Calculated properties

CdI2-type cobalt dibromide | optB88-vdW | elastic constant C33: 29.6 GPa | elastic constant C44: 7.3 GPa | elastic constant C66: 17.1 GPa
ilmenite ferrous titanate | r2SCAN+D3 | energy of formation: -2.56 eV per atom [lab value: formation enthalpy -288.5 kcal/mol (ilmenite)]
dysprosium ferrite (DyFeO₃) (space group Pnma) | hybrid DFT (HSE06) (remark: 4f moments left out) | spin moment of Fe: 3.98 μB
2H-molybdenum(IV) selenide | BEEF-vdW | lattice constant a: 3.334 Å | lattice constant c: 14.021 Å [lab value: a = 3.3, c = 12.8 Å (hexagonal)]
titanium aluminium carbide 312 MAX phase | r2SCAN0 | Debye temperature: 848 K [lab value: Debye temperature 765 K (312 MAX phase, calorimetric)]
Bi6Cu3S10I (space group Pnma) | OFR2 | computed least direct gap: 0.65 eV
Sc5Ga3 (space group P63/mcm) | DFT (PBE) | lattice constant a: 8.109 Å | lattice constant c: 5.948 Å [lab value: a = 8.067, c = 6.036 Å (Si3Mn5 type)]
B1 manganese monoxide | r2SCANh | spin moment of Mn: 4.23 μB [lab value: ordered moment 5 μB (for Mn, neutron diffraction)]
A15 Mo₃Ga | vdW-DF3-opt2 | lattice constant a: 4.939 Å [lab value: a = 4.943 Å (β-W type)]
Co3Al2Si3O12 (space group Ia-3d) | PBE+U | energy of formation: -2.58 eV per atom
cubic zirconium tungstate (space group P2₁3) | optB86b-vdW | bulk modulus: 94 GPa [lab value: bulk modulus 72.5 GPa (cubic)]
K₃B₆O₁₀Br (space group R3m) | vdW-DF2 | volume: 13.7 Å³ per atom [lab value: volume 13.08 Å³/atom (293 K, diffraction)]